Calculated properties

DFT (PBE) run on cubic platinum silicide (space group Pm-3m) (remark: doubtful: it includes the strain energy of another functional's geometry) finished: energy of formation = -0.20 eV/atom; vs experimental value: PtSi (Pnma): formation enthalpy = -0.62 eV/atom (298.15 K)
SevenNet-0 (machine-learned potential) run on trigonal ordered Al0.5Ga0.5N (space group P3m1), ε_[1-100] = -1.5%, uniaxial finished: volume = 11.1 Å³/atom